DFT results

According to LDA, Hf2Sn3S4Se6 (space group P3m1, No. 156) ((0001) biaxial strain, ε = +1.5%) has an electron effective mass of 0.48 m_e.
According to r2SCAN, Ag2S (space group Cmcm) has a volume of 20.4 Å³/atom. Measurements on Ag2S (P21/c) find a volume of 18.95 Å³/atom (diffraction).
According to Stillinger-Weber (force field), HgZn3S4 (space group P3m1) (+1% biaxial strain in the (0001) plane) has an energy relative to the unstrained cell of 1.652 meV/atom and a mean in-plane stress, positive in tension of 1.283 GPa.
At the r2SCAN level, Sr2Mg5Si3 (space group P4mm, No. 99) shows a formation energy of -0.32 eV/atom.
At the AM05+U level, Sr3CaO4 (space group Pm-3m, No. 221) shows a calculated band gap of 3.24 eV.
At the OFR2 level, Rb2TeCl4Br2 (space group I4/mmm) shows an electron effective mass of 0.49 m_e.
At the MACE-MPA-0 (machine-learned potential) level, La2FeAlO6 (space group C2/m) shows a shear modulus (Hill average) of 68.78 GPa, a Young's modulus (Hill average) of 180.7 GPa, a Poisson's ratio (Hill average) of 0.314, a longitudinal speed of sound in a polycrystal of 6.296 km/s, a transverse speed of sound in a polycrystal of 3.281 km/s and an elastic Debye temperature of 479.2 K.
According to PET-OMat-S (machine-learned potential), Mg3La3IrPd2 (space group P-62m, No. 189) has a lowest optical phonon at the zone centre (negative if imaginary) of 72.31 cm⁻¹.
According to rSCAN, Ge4Se3Te (space group Pm, No. 6) (+0.8% strain applied along the [010] axis) has an electron effective mass of 0.28 m_e.
According to rev-vdW-DF2, WTiMo2S8 (space group Imm2) (+1.6% uniaxial strain along [001]) has a volume of 18.2 Å³/atom.
At the r2SCAN level, Pd6Ni2AuSn3 (space group C2/m, No. 12) shows a density of states within about 0.4 eV of the Fermi level of 0.354 states/eV per atom.
At the r2SCAN level, GaBiS2 (space group R-3m, No. 166) shows a formation energy of -0.32 eV/atom.
According to PET-MAD-S 1.6 (machine-learned potential), RbCuSe (space group P63/mmc, No. 194) (remark: without LO-TO splitting) has a highest zone-center phonon of 182 cm-1.
At the EV93 level, Hf2Ge (space group I4/mcm, No. 140) ((110) biaxial strain, ε = -1.6%) shows a calculated band gap of 0.00 eV. Experiment gives unstrained Hf2Ge (I4/mcm) a band gap of 0 eV (metallic, no gap).
At the r2SCAN+D3(BJ)-ATM level, Cs2TiI6 (space group Fm-3m) (remark: doubtful) shows a mean electronic relative permittivity of 4.912 and a long-wavelength refractive index (mean over directions) of 2.216.
According to r2SCAN, TiNb3Pd12 (space group P-3m1) has a density of 10.96 g/cm³, a mean distance to the nearest neighbour of 2.757 Å, a lattice constant a of 5.523 Å, a lattice constant c of 9.198 Å and a mean distance from the Nb site to its 12 nearest neighbours of 2.781 Å.
According to PBEsol+D3(BJ), LaZnIn (space group P63mc, No. 186) (remark: doubtful: it includes the strain energy of another functional's geometry) has a formation energy of -0.45 eV/atom.
According to HSE06, Pb3Sn3S4Se2 (space group P3m1, No. 156) has a hole mass (harmonic mean over directions) of 0.149 m_e.
At the GW (G₀W₀@r2SCAN) level, Ba3ZnTaNbO9 (space group P3m1, No. 156) shows a calculated band gap of 4.83 eV.
According to r2SCAN+D3(BJ), C11H15CuCl2N2O2 (space group P1) (remark: doubtful) has an electron effective mass of 7.45 m_e.
According to TPSS, FeRh4Si2 (space group R-3m, No. 166) has a density of states within about 0.2 eV of the Fermi level of 0.301 states/eV per atom, a spin polarisation near the Fermi level of 18.78 % and a largest spin moment on one atom of 3.057 μB.
According to LDA, Mo2V2S3Te5 (space group P3m1, No. 156) has a magnetic moment of 0.11 μB/atom.
At the PET-OMat-S (machine-learned potential) level, MgAgZn2Se4 (space group Ama2, No. 40) shows a bulk modulus of 50 GPa.
According to mBEEF, Zn2Si2PSb2As (space group C2, No. 5) ((001) biaxial strain, ε = +4.5%) has a calculated band gap of 0.46 eV.